DFT results

We ran r²SCAN on the (010) surface of Sr3Pt2Zn3 (Cmcm) and found that its WF is 2.3 eV.
When the (10-10) surface of Sc2AsSe (P63/mmc) is calculated with r²SCAN, the WF is 3.7 eV.
We ran r²SCAN on the (100) facet of monoclinic Y3NiRh (P21/m) (spin-paired calculation) and found that its WF is 3.1 eV.
When the (211) facet of tetragonal ZrPt2Cu (P4/mmm) is calculated with r²SCAN, the WF is 4.4 eV.
We ran r²SCAN on the (100) facet of orthorhombic CaCo2Si3 (Cmcm) (spin-paired calculation) and found that its WF is 3.1 eV.
When the (10-12) facet of hexagonal GaZr4N3 (P63/mmc) is calculated with r²SCAN, the WF is 3.0 eV.
When the (11-21) facet of hexagonal MoGa2 (P6222) is calculated with r²SCAN, the WF is 4.5 eV.
When the (310) facet of cubic Mg3InN (Pm-3m) is calculated with r²SCAN, the WF is 3.6 eV.
When the (121) surface of TaBeZn (Imma) is calculated with r²SCAN, the WF is 4.4 eV.
We ran r²SCAN on the (010) facet of orthorhombic La2Ir3Ge5 (Ibam) and found that its WF is 3.8 eV.
We ran r²SCAN on the (110) facet of cubic LiHf3N4 (Pm-3m) and found that its WF is 2.8 eV.
When the (01-15) facet of rhombohedral Ta4V9 (R-3m) is calculated with r²SCAN, the WF is 3.9 eV.
We ran r²SCAN on the (100) facet of tetragonal SrAl4 (I4/mmm) and found that its WF is 3.7 eV. In the lab, SrAl4 (body-centred tetragonal, I4/mmm) shows a work function of 3.05 eV (film, (001) face, UPS secondary electron cutoff).
When the (100) facet of orthorhombic Ta2NbPt3 (Pmma) is calculated with r²SCAN, the WF is 4.9 eV.
When the (001) facet of orthorhombic CeRhGa (Pnma) is calculated with r²SCAN, the WF is 2.1 eV.
We ran r2SCAN+rVV10 on the (101) facet of tetragonal Er2SnTe (I41/amd) and found that its WF is 3.7 eV.
When the (130) facet of orthorhombic YIrCd2 (Cmcm) is calculated with r²SCAN, the WF is 3.7 eV.
We ran r²SCAN on the (110) surface of Fe5Pt4 (I4/mmm) and found that its WF is 4.8 eV.
When the (211) facet of orthorhombic YMoB4 (Pbam) is calculated with r²SCAN, the WF is 4.0 eV.
We ran r²SCAN on the (0001) surface of Zr5Pb3Si (P63/mcm) and found that its WF is 3.5 eV.
We ran PBEsol on the (111) surface of Sc2Ir3Al (Cmmm) and found that its WF is 4.2 eV.
We ran r2SCAN+rVV10 on the (103) facet of tetragonal La4Zn2O (I4/mmm) and found that its WF is 2.6 eV.
We ran RPBE on the (104) surface of FeCo4Al3 (P4/mmm) and found that its WF is 4.7 eV.
We ran r2SCAN+rVV10 on the (110) facet of cubic SrIr4Bi12 (Im-3) and found that its WF is 4.4 eV.
When the (110) facet of cubic Cu7Au (Fm-3m) is calculated with r²SCAN, the WF is 4.6 eV.
We ran r2SCAN+rVV10 on the (2-1-16) surface of Hf2Te3 (R-3) and found that its WF is 3.9 eV.
When the (110) facet of monoclinic Nb3Mo7 (C2/m) is calculated with r2SCAN+rVV10, the WF is 4.2 eV.
We ran r²SCAN on the (101) surface of Sr3Rh2Sn7 (Cmmm) and found that its WF is 3.8 eV.
When the (20-1) facet of monoclinic Ti2MoC2 (C2/m) is calculated with r²SCAN, the WF is 4.0 eV.
When the (112) facet of koutekite (Cu5As2) is calculated with r²SCAN, the WF is 4.8 eV.
When the (301) facet of tetragonal Zr4TaAl3 (I4/mcm) is calculated with r²SCAN, the WF is 3.8 eV.
When the (100) facet of orthorhombic UMoSi (Pnma) is calculated with r²SCAN, the WF is 4.4 eV.